crystal & symmetry & method & result & experiment \\
\hline
tetragonal Ag3LaBa2O6 & P4/mmm, tetragonal & DFT-r2SCAN & interband ε2 (0.5 eV) 0.72; interband ε2 (0.75 eV) 0.13; interband ε2 (1 eV) 0.26; interband ε2 (1.25 eV) 0.48; interband ε2 (1.5 eV) 1.9; interband ε2 (2 eV) 1.0 & - \\
tetragonal Ta3Ge & I-4, tetragonal & DFT-r2SCAN & field gradient Vzz (Ge) 6.52 ×10²¹ V/m²; field gradient's asymmetry (Ge) 0.24; quadrupole coupling size (Ge) 30.9 MHz; highest NQR line (Ge) 5.12 MHz & - \\
LaTiTeO6 & P312 & DFT-r2SCAN & calculated band gap with spin-orbit coupling 0.00 eV & - \\
orthorhombic Ga3Zn2Mg & Cmmm, orthorhombic & DFT-r2SCAN & reflectance (450 nm) 87 %; reflectance (550 nm) 85 %; reflectance (633 nm) 84 %; reflectance (650 nm) 84 % & - \\
CsEuS2 & P63/mmc & r²SCAN+rVV10 & states at the Fermi level 0.66 per eV per atom & - \\
triclinic Ga3InO6 & P-1, triclinic & r²SCAN+SOC & r2SCAN gap with the coupling 2.64 eV & In0.5Ga1.5O3 (alloy, monoclinic beta-Ga2O3 type (dominant), C2/m): band gap = 4.55 eV (film) \\
CuBSe2 & Pna21 & r²SCAN shifted to the HSE06 gap & onset of direct absorption at 1 per μm 3.23 eV; calculated onset above band gap 0.63 eV; onset of direct absorption at 10 per μm 3.49 eV; direct absorption at 589 nm 0.00 per μm; efficiency of an ideal solar cell 0.5 μm thick by direct absorption 2.4 % & - \\
hexagonal Ba(NO2)2·H2O & P65, hexagonal & DFT-r2SCAN & mean Bader basin volume (Ba) 24.1 Å³; mean Bader basin volume (N) 11.0 Å³; mean Bader basin volume (H) 2.0 Å³; mean Bader basin volume (O) 15.5 Å³ & - \\
tetragonal Mn2CrSbN & P4/mmm, tetragonal & DFT-r2SCAN & net moment 0.00 μB per atom & - \\
YUO4 & R-3m & r²SCAN+U & volume 12.8 Å³ per atom & - \\
L10 PtCo & - & DFT-r2SCAN & electrons per atom (filled shells, Co 3d) 7.6; band centre from the Fermi level (filled shells, Co 3d) -2.76 eV; electrons per atom (filled shells, Pt 5d) 9.0; band centre from the Fermi level (filled shells, Pt 5d) -3.81 eV & - \\
monoclinic molybdenum trioxide (MoO3) & Pc, monoclinic & r²SCAN+rVV10 & volume 12.7 Å³ per atom & MoO3 (Pnma): volume = 12.69 Å³/atom (diffraction) \\